First-principles data

Heusler MnCo2Sb in Fm-3m by PBE+D2 → total magnetic moment per atom 1.50 μB per atom
orthorhombic YScAlN3 in No. 44 by PW91 → computed E_gap 0.58 eV
monoclinic ordered Sn0.25Ge0.375Si0.375 in No. 6, -2.4% biaxial strain in the (001) plane by GGA-PBE → cell volume per atom 24.4 Å^3/atom
AuHO2, sheet by PBEsol+D4 (remark: doubtful) → electron affinity (EA) 4.92 eV
cubic IrInP in No. 216 by r²SCAN → electronic DOS in a window of about ±0.2 eV centered on the Fermi energy 0.503 states/eV per atom, average vF 5.896 10⁵ m/s
monoclinic ZrTi6N7 in No. 12 by GFN1-xTB (tight binding) → cell volume per atom 9.2 Å^3/atom
CaAgZn in C2/m, -1.5% biaxial strain in the (001) plane by GGA-PBEsol → cell volume per atom 20.9 Å^3/atom
SbTaAs2Cl2 in P3m1 by DFT-LDA → electronic DOS in a window of about ±0.2 eV centered on the Fermi energy 0.766 states/eV per atom
monoclinic ordered Ga1.5Al0.5O3 in No. 8 by GGA-PBEsol → a-axis lattice constant 12.15 Å, lattice parameter b 3.006 Å, c lattice constant 5.775 Å, density ρ 5.390 g/cm^3, nearest-neighbor distance averaged over all atoms 1.857 Å, β (conventional cell) 104.0 degrees
orthorhombic B2NP in No. 25, at 1 GPa by DFT-LDA → computed E_gap 1.16 eV
monoclinic PtPdNi2Si4 in No. 6, +0.8% biaxial strain in the (001) plane by DFT-LDA → cell volume per atom 13.2 Å^3/atom
trigonal TaNbC in No. 156 by GGA-PBEsol → electronic DOS in a window of about ±0.4 eV centered on the Fermi energy 0.382 states/eV per atom
trigonal GeSi5 in No. 156, +1.5% biaxial strain in the (0001) plane by GW (G0W0 from PBE) → computed E_gap 0.92 eV
orthorhombic ordered W0.5Mo1.5N in No. 44 by PET-OMAD-S (machine-learned potential) → configurational energy (Pmm2 ordering taken as zero) -8.266 meV/atom
rhombohedral Cs2FCl in No. 166, -1.2% biaxial strain in the (0001) plane by GGA-PBEsol → cell volume per atom 32.3 Å^3/atom
trigonal Na2PtC2 in No. 164 by GGA-PBE → cell volume per atom 18.8 Å^3/atom
cinnabar HgTe by GGA-PBEsol → frequency of the lowest Γ-point optical mode (negative values denote imaginary frequencies) 26.19 cm^-1
monoclinic Cs2NaCuO2 in No. 12 by GGA-PBEsol → computed minimum direct band gap 1.063 eV
monoclinic ordered Sn0.5GeSi1.5N4 in No. 12, +1.2% uniaxial strain along [100] by DFT-LDA → strain energy per atom 1.952 meV/atom, uniaxial normal stress (compression negative) 5.385 GPa
InScN2 in R3m by GGA-PBEsol → conduction-band effective mass 0.20 mₑ
ordered In0.5Ga0.5Se, 2D sheet, +1.5% biaxial strain in its plane by optB86b-vdW → strain energy per atom 3.295 meV/atom, mean in-plane 2D stress (positive = tensile) 1.074 N/m
beta-MnO2, +2.25% shear strain between [100] and [001] by GGA-PBEsol → nearest-neighbor distance averaged over all atoms 1.860 Å, smallest first-neighbour distance of manganese 1.860 Å, longest Mn–neighbour distance in the first coordination sphere 1.877 Å
perovskite-type Sc3BIn by GGA-PBE → density ρ 4.197 g/cm^3, nearest-neighbor distance averaged over all atoms 2.538 Å, a-axis lattice constant 4.688 Å, average distance from the In site to its 12 nearest neighbors 3.315 Å [measured: a = 4.56 Å (diffraction)]
Li3FeN2 in Ibam, -0.5% uniaxial strain along [010] by GGA-PBEsol → longest N–neighbour distance in the first coordination sphere 2.133 Å, mean lateral strain ε_lat 0.037 %
Sc5In2N7 in I4/mmm, +2% biaxial strain in the (110) plane by r²SCAN (remark: doubtful) → directional harmonic mean hole mass ⟨1/mh*⟩⁻¹ 0.407 mₑ
TiNbCo4 in Pmma, +0.8% biaxial strain in the (010) plane by GGA-PBEsol → cell volume per atom 12.1 Å^3/atom
rhombohedral Ga6AlP4As3 in No. 160 by GGA-PBEsol → directional harmonic mean hole mass ⟨1/mh*⟩⁻¹ 0.182 mₑ
cubic AsTe in No. 225, +0.5% biaxial strain in the (001) plane by revTPSS → cell volume per atom 25.5 Å^3/atom
ZrS2, 2D sheet, on the lattice of PtS2 by HSEsol → computed E_gap 1.55 eV
HgGeBr5Cl, 2D sheet by DFT-LDA (remark: doubtful) → electron affinity (EA) 5.63 eV
trigonal CdZn5SeTe5 in No. 156 by r²SCAN+D3(BJ) → formation energy from the elements -0.54 eV atom⁻¹
rhombohedral ordered Sn0.1Si0.9 in No. 160 by GFN1-xTB (tight binding) → cell volume per atom 22.8 Å^3/atom